{"formula": "GaAl2BSb4", "sg": "P3m1", "case": "Zn substituting for Al (site 1 of 2), 1 in 8", "xc": "PET-OMAD-S (machine-learned potential)", "substitution energy [eV]": 0.3}
{"formula": "HfZr₂N₃", "sg": "#139", "xc": "r²SCAN", "lattice constant a [Å]": 3.224, "lattice constant c [Å]": 13.72}
{"formula": "Mn₂AlB₂ MAB phase", "xc": "WC", "density of states within about 0.4 eV of the Fermi level [states/eV per atom]": 0.597, "spin polarisation near the Fermi level [%]": 11.50, "largest spin moment on one atom [μB]": 0.278, "expt.": "ordered moment 0.71 μB (for Mn, 1.6 K, neutron powder diffraction)"}
{"formula": "B2 MgLi", "sg": "#221", "case": "(110) surface, film thickness 14.5 Å", "xc": "GGA-PBEsol", "surface energy [J/m²]": 0.7}
{"formula": "bcc Sr", "case": "(110) surface, film thickness 6.6 Å", "xc": "GGA-PBEsol", "surface energy [J/m²]": 0.4}
{"formula": "NiO₈ICl", "sg": "#146", "case": "ultrathin sheet, 2 ML", "xc": "r2SCAN+rVV10", "remark": "doubtful", "ionization potential [eV]": 8.6}
{"formula": "BaCaAl8", "sg": "Cmmm", "xc": "rSCAN", "density of states within about 0.4 eV of the Fermi level [states/eV per atom]": 0.259}
{"formula": "InGaO₃", "sg": "#148", "xc": "PBE+D3(BJ)", "calculated smallest direct gap [eV]": 1.679, "expt.": "InGaO3 (β-Ga2O3 type, C2/m): band gap 3.3 eV (approximate)"}